DFT results

[HSE] In₂GaPSb₂(112̄0) slab (#156), slab thickness = 6.5 Å: computed band gap = 0.8 eV
[r2SCAN+rVV10] RuAl2 (Fddd), (010) surface, 10.0 Å film: computed band gap = 0.0 eV; vs experimental value: bulk RuAl2 (Fddd): band gap 0.3 eV (polycrystal, 95% dense, Arrhenius fit of resistivity above 500 K)
[r2SCAN+D3(BJ)] Ti₆Sn₂O(111) slab (#225), slab thickness = 14.3 Å: computed band gap = 0.0 eV
[HSE] Sc₂ZnAl₃ (#194): computed band gap = 0.0 eV
[DFT-LDA] Ag₂InSe₂S(010) slab (#9), slab thickness = 12.5 Å: computed band gap = 0.0 eV
[HSE] Ba₂IrO₄(100) slab (#139), slab thickness = 4.0 Å: computed band gap = 0.0 eV; vs experimental value: Ba2IrO4 (I4/mmm): band gap 0.11 eV (film, 295 K, optical absorption edge)
[r2SCAN0] CsRb₂Au₃SbAs (#8): computed band gap = 2.4 eV
[HSE12s] SrPd₄Si₂ (#136): computed band gap = 0.0 eV